[PET-OMat-S (machine-learned potential)] Pt6Si2Ge (space group P-6): isotropic shear modulus μ (Hill approximation) = 38.39 GPa, E_Hill = 108.0 GPa, stiffness matrix element C11 = 251.4 GPa, stiffness matrix element C12 = 208.2 GPa, stiffness matrix element C13 = 156.6 GPa, stiffness matrix element C33 = 216.8 GPa
[MACE-MPA-0 (machine-learned potential)] monoclinic Co₃Ni (space group P2/m, #10): isotropic shear modulus μ (Hill approximation) = 98.27 GPa, E_Hill = 255.0 GPa, Poisson's ratio (Voigt–Reuss–Hill average) = 0.297, polycrystalline longitudinal sound velocity = 6.159 km s⁻¹, shear sound speed (polycrystalline) = 3.308 km s⁻¹, Debye temperature derived from elastic moduli = 496.2 K
[SevenNet-0 (machine-learned potential)] tetragonal MnIrAl₂ (space group P4/mmm, #123): isotropic shear modulus μ (Hill approximation) = 63.82 GPa, E_Hill = 171.1 GPa, stiffness matrix element C11 = 278.4 GPa, stiffness matrix element C12 = 115.6 GPa, stiffness matrix element C13 = 145.7 GPa, stiffness matrix element C33 = 236.4 GPa
[DFT (PBE)] gray As (space group R-3m): isotropic shear modulus μ (Hill approximation) = 27.05 GPa, E_Hill = 65.69 GPa, stiffness matrix element C11 = 128.4 GPa, stiffness matrix element C12 = 37.31 GPa, stiffness matrix element C13 = 25.79 GPa, stiffness matrix element C33 = 25.57 GPa; vs lab value: Young's modulus = 39 GPa, C11 = 130.2 GPa (single crystal, ultrasonic pulse echo), C12 = 19.7 GPa (α-As), C13 = 64.3 GPa (single crystal, ultrasonic pulse echo), C33 = 59.11 GPa (295 K, quoted from Pace et al.)
[PET-OMAD-S (machine-learned potential)] In2PAs (space group F-43m): isotropic shear modulus μ (Hill approximation) = 28.20 GPa, E_Hill = 72.93 GPa, maximum zone-centre vibrational frequency of the computational cell = 312.3 cm⁻¹, total-energy difference E − E(ordered R3m) = 0.004 meV/atom, Poisson's ratio (Voigt–Reuss–Hill average) = 0.293, hardness (Vickers, empirical estimate) = 4.258 GPa
[DFT-LDA] trigonal HfSSe (space group P3m1, #156): isotropic shear modulus μ (Hill approximation) = 30.81 GPa, E_Hill = 74.91 GPa, stiffness matrix element C11 = 142.3 GPa, stiffness matrix element C12 = 28.53 GPa, stiffness matrix element C13 = 11.37 GPa
[MACE-MPA-0 (machine-learned potential)] hexagonal chromium diboride (space group P6₃/mmc, #194), with the lattice vectors of WB₂: isotropic shear modulus μ (Hill approximation) = 117.9 GPa, E_Hill = 238.3 GPa, stiffness matrix element C11 = 326.4 GPa, stiffness matrix element C12 = 41.32 GPa, stiffness matrix element C13 = -0.76 GPa, stiffness matrix element C33 = 110.4 GPa; vs lab value: unstrained CrB2 (P6/mmm): shear modulus = 175 GPa (single crystal, 300 K, rectangular parallelepiped resonance), Young's modulus = 540 GPa
[PET-OMat-S (machine-learned potential)] monoclinic HfZrTi₂Si₄ (space group Pm, #6): isotropic shear modulus μ (Hill approximation) = 89.23 GPa, E_Hill = 221.9 GPa
[PET-OMat-S (machine-learned potential)] orthorhombic TaRuAgCo (space group Pmmm, #47): isotropic shear modulus μ (Hill approximation) = 103.8 GPa, E_Hill = 265.7 GPa, Poisson's ratio (Voigt–Reuss–Hill average) = 0.280, polycrystalline longitudinal sound velocity = 5.168 km s⁻¹, shear sound speed (polycrystalline) = 2.856 km s⁻¹, Debye temperature derived from elastic moduli = 387.2 K
[EAM (force field)] orthorhombic Fe₅Co₂Pd₂Ni (space group Amm2, #38) (remark: doubtful: it relaxed to a cell whose proportions differ from the given one's by over 8%): isotropic shear modulus μ (Hill approximation) = 55.13 GPa, E_Hill = 149.3 GPa, Poisson's ratio (Voigt–Reuss–Hill average) = 0.354, polycrystalline longitudinal sound velocity = 5.163 km s⁻¹, shear sound speed (polycrystalline) = 2.454 km s⁻¹, Debye temperature derived from elastic moduli = 357.7 K
[MACE-MPA-0 (machine-learned potential)] trigonal Ga₂AlSbAs₂ (space group P3m1, #156): isotropic shear modulus μ (Hill approximation) = 26.89 GPa, E_Hill = 69.46 GPa, stiffness matrix element C11 = 96.44 GPa, stiffness matrix element C12 = 35.98 GPa, stiffness matrix element C13 = 30.75 GPa, stiffness matrix element C33 = 111.9 GPa
[PET-MAD-S 1.6 (machine-learned potential)] hexagonal VWC₂ (space group P6̄m2, #187): isotropic shear modulus μ (Hill approximation) = 92.10 GPa, E_Hill = 246.6 GPa, Poisson's ratio (Voigt–Reuss–Hill average) = 0.339, polycrystalline longitudinal sound velocity = 6.331 km s⁻¹, shear sound speed (polycrystalline) = 3.125 km s⁻¹, Debye temperature derived from elastic moduli = 464.2 K
[PET-MAD-S 1.6 (machine-learned potential)] monoclinic ordered Ta₀.₅Nb₀.₅C (space group C2/m, #12), atomic ordering with C2/m symmetry: isotropic shear modulus μ (Hill approximation) = 134.1 GPa, E_Hill = 338.1 GPa, maximum zone-centre vibrational frequency of the computational cell = 625.2 cm⁻¹, total-energy difference E − E(ordered Cm) = -1.040 meV/atom
[PET-MAD-S 1.6 (machine-learned potential)] orthorhombic ordered Zr₀.₅Ti₀.₅Si (space group Pmn2₁, #31): isotropic shear modulus μ (Hill approximation) = 91.09 GPa, E_Hill = 222.3 GPa, Poisson's ratio (Voigt–Reuss–Hill average) = 0.220, polycrystalline longitudinal sound velocity = 7.138 km s⁻¹, shear sound speed (polycrystalline) = 4.276 km s⁻¹, Debye temperature derived from elastic moduli = 555.9 K
[PET-OMat-S+D3(BJ) (machine-learned potential)] TaNbP2 (space group C2): isotropic shear modulus μ (Hill approximation) = 119.3 GPa, E_Hill = 300.4 GPa, Poisson's ratio (Voigt–Reuss–Hill average) = 0.259, polycrystalline longitudinal sound velocity = 6.393 km s⁻¹, shear sound speed (polycrystalline) = 3.647 km s⁻¹, Debye temperature derived from elastic moduli = 483.6 K
[PET-OMat-S (machine-learned potential)] trigonal Ta₂WMoP₄ (space group P3m1, #156): isotropic shear modulus μ (Hill approximation) = 132.9 GPa, E_Hill = 328.5 GPa, stiffness matrix element C11 = 312.9 GPa, stiffness matrix element C12 = 119.0 GPa, stiffness matrix element C13 = 143.1 GPa, stiffness matrix element C33 = 472.4 GPa
[PET-OMat-S (machine-learned potential)] α-germanium monotelluride: isotropic shear modulus μ (Hill approximation) = 19.42 GPa, E_Hill = 47.70 GPa, stiffness matrix element C11 = 71.46 GPa, stiffness matrix element C12 = 20.04 GPa, stiffness matrix element C13 = 18.88 GPa, stiffness matrix element C33 = 29.55 GPa; vs lab value: shear modulus = 20 GPa (resonant ultrasound spectroscopy at room temperature), Young's modulus = 50.9 GPa (resonant ultrasound spectroscopy at room temperature)
[r2SCAN meta-GGA] MgZn2Te3 (space group P3m1): isotropic shear modulus μ (Hill approximation) = 19.78 GPa, E_Hill = 51.71 GPa, stiffness matrix element C11 = 75.55 GPa, stiffness matrix element C12 = 30.49 GPa, stiffness matrix element C13 = 26.58 GPa
[MACE-MPA-0 (machine-learned potential)] wurtzite InN (space group P63mc): isotropic shear modulus μ (Hill approximation) = 52.08 GPa, E_Hill = 135.4 GPa, stiffness matrix element C11 = 189.4 GPa, stiffness matrix element C12 = 87.86 GPa, stiffness matrix element C13 = 69.49 GPa, stiffness matrix element C33 = 183.2 GPa; vs lab value: C12 = 104 GPa (wurtzite, 300 K); InN (P63mc): C11 = 225 GPa (film, grazing-incidence inelastic x-ray scattering), C13 = 108 GPa (film, grazing-incidence inelastic x-ray scattering), C33 = 265 GPa (film, grazing-incidence inelastic x-ray scattering)
[PET-OMAD-S (machine-learned potential)] W5MoN6 (space group P3m1): isotropic shear modulus μ (Hill approximation) = 87.30 GPa, E_Hill = 238.3 GPa, stiffness matrix element C11 = 356.2 GPa, stiffness matrix element C12 = 204.3 GPa, stiffness matrix element C13 = 249.5 GPa, stiffness matrix element C33 = 658.8 GPa
[DFT (PBEsol)] trigonal Hg₂Zn₂S₃Se (space group P3m1, #156): isotropic shear modulus μ (Hill approximation) = 20.91 GPa, E_Hill = 56.43 GPa, stiffness matrix element C11 = 84.70 GPa, stiffness matrix element C12 = 47.88 GPa, stiffness matrix element C13 = 45.13 GPa, stiffness matrix element C33 = 122.8 GPa
[DFT (PBEsol)] rhombohedral BaCdF₄ (space group R3̄m, #166): isotropic shear modulus μ (Hill approximation) = 12.83 GPa, E_Hill = 36.51 GPa, stiffness matrix element C11 = 86.88 GPa, stiffness matrix element C12 = 77.40 GPa, stiffness matrix element C13 = 66.41 GPa
[MACE-MPA-0 (machine-learned potential)] monoclinic Ca₅CdO₆ (space group Cm, #8): isotropic shear modulus μ (Hill approximation) = 29.33 GPa, E_Hill = 78.38 GPa, Poisson's ratio (Voigt–Reuss–Hill average) = 0.336, polycrystalline longitudinal sound velocity = 5.910 km s⁻¹, shear sound speed (polycrystalline) = 2.935 km s⁻¹, Debye temperature derived from elastic moduli = 384.3 K
[PET-MAD-S 1.6 (machine-learned potential)] trigonal BiAuPdSn (space group P3m1, #156): isotropic shear modulus μ (Hill approximation) = 13.92 GPa, E_Hill = 39.38 GPa, stiffness matrix element C11 = 88.05 GPa, stiffness matrix element C12 = 68.64 GPa, stiffness matrix element C13 = 65.74 GPa, stiffness matrix element C33 = 122.7 GPa